DFT results

compound; symmetry; system; method; result; experimental value
Mg2Pd6Pt; P42/mnm; (110) surface; r2SCAN; work function φ 4.6 eV; -
Ga4SnSb2Te; No. 121; -; G0W0@HSE06 with spin-orbit coupling; "E_inv (G0W0, negative for inverted bands) 0.69 eV; G₀W₀ margin of the topological class 0.69 eV; lasting inversion energy from one-shot GW 0.69 eV"; -
trititanium pentaoxide (Ti3O5); No. 36; -; r2SCAN+U; "spin-spiral energy gain over the lowest collinear state 0.0 meV per magnetic atom; twist rate of the spin spiral 0 ° per nm; spin-spiral turn angle between the closest neighbors that turn, measured from collinear alignment 0.00 degrees"; -
CuIn2Ge2N5; Cc; -; r2SCAN; "D_calc 6.63 g/cm^3; decomposition energy (negative if stable) 89 meV per atom; cohesive energy 4.07 eV per atom"; -
Ag2InAs; No. 25; -; r2SCAN+rVV10; V/N 23 Å³ per atom; -
Li4Y3BiF16; P-4; -; r2SCAN; bulk modulus K 85 GPa; -
rock salt cobalt monoxide; No. 225; start: r²SCAN; spin-polarised G0W0@r2SCAN (with PBEsol+U's spin-orbit coupling added); "QP gap Eg (G0W0/r2SCAN, with spin-orbit interaction) 2.16 eV; CBM spin splitting (G0W0+SOC, r²SCAN starting point) 0.00 eV; spin-orbit-corrected offset of the lowest empty d level above EC in single-shot GW starting from r2SCAN 0.00 eV"; -
BiMnO4; No. 141; -; r2SCAN; net spin moment 0.0 μB per atom; -
GaAl2MoTe6; C2/m; -; r2SCAN+rVV10; net spin moment 0.0 μB per atom; -
ScTa6Ge; Pmmm; -; r2SCAN; V/N 18 Å³ per atom; -
Ti5FeSb3; No. 193; -; r2SCAN; "modulus of rigidity 59 GPa; Young's modulus (Y) 151 GPa"; -
yttrium(III) oxide (Y2O3); No. 167; -; r2SCAN; net spin moment 0.0 μB per atom; -
CsMoN2; No. 227; -; r2SCAN; V/N 21 Å³ per atom; -
MgCdSe2; No. 122; -; G0W0@r2SCAN; offset of the lowest direct bandgap above the fundamental bandgap in one-shot GW before excitonic corrections 0.00 eV; -
Ag3AlGe2; Pmma; -; r2SCAN; V/N 19 Å³ per atom; -
BeAl2TiO6; No. 62; -; r2SCAN+U; heat of formation -3.3 eV per atom; -
SrCaMoTe4; No. 2; -; r2SCAN; "D_calc 5.36 g/cm^3; decomposition energy (negative if stable) 73 meV per atom; cohesive energy 3.85 eV per atom; N(EF) 0.11 per eV per atom"; -
V4Si; No. 115; -; r2SCAN; "D_calc 5.96 g/cm^3; decomposition energy (negative if stable) 10 meV per atom; cohesive energy 5.08 eV per atom; N(EF) 1.22 per eV per atom"; -
Ti2Cr2AlC3 MAX phase; -; (10-10) facet; PBEsol; work function φ 4.3 eV; -
ScTaO3S; No. 129; -; r2SCAN+rVV10; heat of formation -2.8 eV per atom; -
Bi2SnTe5; P-3m1; -; r2SCAN+rVV10; net spin moment 0.0 μB per atom; -
Mg2Fe2Tc2O9; No. 165; -; r2SCAN; V/N 10 Å³ per atom; -
Fe3RhAl4; I4/mmm; -; r2SCAN; V/N 13 Å³ per atom; -
CuAu-I InAlAs2; -; -; r2SCAN+rVV10; net spin moment 0.0 μB per atom; -
BeSnAsP; Cc; (021) surface; r2SCAN; specific surface energy 0.9 J/m2; -
magnesium selenide (MgSe); No. 140; -; DD-RSH-CAM with spin-orbit coupling; calculated energy by which the lowest direct gap exceeds the band gap with the DD-RSH-CAM functional 0.16 eV; -
As9F; R3; -; r2SCAN+rVV10; "D_calc 3.83 g/cm^3; decomposition energy (negative if stable) 77 meV per atom; cohesive energy 3.07 eV per atom"; -
CaTaWC; Amm2; -; r2SCAN; "D_calc 8.89 g/cm^3; decomposition energy (negative if stable) 113 meV per atom; cohesive energy 6.64 eV per atom; N(EF) 0.43 per eV per atom"; -
Y3ScSi3; No. 9; -; r2SCAN; heat of formation -0.8 eV per atom; -
Rb2HgO2; I4/mmm; -; r2SCAN; V/N 24 Å³ per atom; volume = 24.20 Å³/atom (diffraction)
TaPtAs; No. 62; (301) facet; PBEsol; work function φ 4.8 eV; -
Ag3ZnO2; No. 164; -; r2SCAN; "D_calc 8.88 g/cm^3; decomposition energy (negative if stable) 85 meV per atom; cohesive energy 3.17 eV per atom; N(EF) 0.45 per eV per atom"; -